First-principles data

GaAlPBi (space group Pmm2) was studied in GGA-PBE, where its theoretical density equals 5.277 g/cm^3, its avg. NN distance r$_{NN}$ equals 2.523 Å, its cell parameter a equals 4.189 Å, its cell length b equals 4.207 Å, its lattice parameter c equals 6.011 Å and its average P-site bond length (4 nearest neighbors) equals 2.466 Å. ZrHfO$_4$ (space group Pc, no. 7) (-1.5% equibiaxial strain in (001)) was studied in GW (G₀W₀@PBEsol), where its computed bandgap energy equals 5.72 eV. Experiment gives NiO (Fm-3m) a highest zone-centre phonon of 399 cm⁻¹ (at room temperature, by infrared reflectivity, on a single crystal). Within rigid-ion Morse (force field), NiO (space group Fm-3m) (at 5 GPa) (remark: without LO-TO splitting) is found to have an ω$_{max}$(Γ) of 384 cm⁻¹. vacancy-ordered double perovskite PdCs$_2$Br$_6$ was studied in PET-MAD-S 1.6+D3(BJ) (machine-learned potential), where its volume per atom equals 33.0 Å³/atom. Experiment gives AlNaSi2O6 (C2/c) a formation enthalpy of -3030.9 kJ/mol (jadeite, 298 K). Within DFT-LDA, jadeite (AlNaSi$_2$O$_6$) (space group C2/c, no. 15) (remark: doubtful: it includes the strain energy of another functional's geometry) is found to have a formation energy per atom of -3.14 eV atom⁻¹. Cd6HgSeTe6 (space group Cm) was studied in GGA-PBE (remark: doubtful: the gap is so narrow that the bands may be inverted), where its harmonic average of the effective mass of holes over crystal directions equals 0.080 m₀. SrGeTeS6 (space group P-31c) was studied in r²SCAN, where its volume per atom equals 24.9 Å³/atom. Within GW (G₀W₀@PBE), niningerite (MgS) (+2.25% biaxial (111) strain at constant perpendicular cell length) is found to have a computed minimum vertical band gap of 4.750 eV. Ti$_2$ZrN$_2$O (space group I4mm, no. 107) was studied in GGA-PBEsol, where its average DOS within approximately ±0.2 eV of the Fermi level equals 0.517 states/eV per atom, its G$_{VRH}$ equals 137.7 GPa, its E$_{VRH}$ equals 349.9 GPa, its second-order elastic constant C$_{11}$ equals 441.1 GPa, its second-order elastic constant C$_{12}$ equals 224.7 GPa and its second-order elastic constant C$_{13}$ equals 109.6 GPa. Measurements on InP (P63mc) find a band gap of 1.42 eV (nanostructure, 300 K, photoluminescence). Within GW (G₀W₀@PBEsol), wurtzite InP (space group P6$_3$mc, no. 186) is found to have a computed minimum vertical band gap of 1.208 eV. Ti3Mo3Co7 (space group R3m) (-0.75% biaxial strain in the (11-20) plane) was studied in GGA-PBE, where its average DOS within approximately ±0.4 eV of the Fermi level equals 1.182 states/eV per atom. Al$_2$Ga$_2$AsSb$_3$ (space group R3m, no. 160) was studied in r²SCAN, where its lowest ω$_{opt}$(Γ) (< 0 if imaginary) equals 40.09 cm⁻¹.